Calculated properties

## w-BN (P63mc)
HSE06 results
calculated minimum direct band gap: 9.95 eV
expt.: BN (hexagonal (layered), P63/mmc): smallest direct gap 6.42 eV (film, 300 K, photocurrent excitation spectroscopy)

## Na2CoS2 (Ibam)
r²SCAN+rVV10 results
atomic volume: 19.9 A^3/atom